Calculated properties

According to PET-OMAD-S (machine-learned potential), trigonal Ta5VHf4Si6 [P3, no. 143] has a bulk modulus of 171 GPa.

According to DFT (PBEsol), C3Si7 [I-4m2] has a ΔEf of 0.74 eV atom⁻¹.

According to PW91, wurtzite CdSe [P63mc] (+1.6% biaxial strain in the (0001) plane) has a volume per atom of 29.7 A^3/atom. As measured, unstrained CdSe (P63mc) has a volume of 28.05 Å³/atom (diffraction).

According to PET-OMat-S (machine-learned potential), cubic AlNi2Ru [Fm-3m, no. 225] (remark: without LO-TO splitting) has a highest phonon wavenumber at q = 0 (without LO–TO splitting) of 281 cm-1.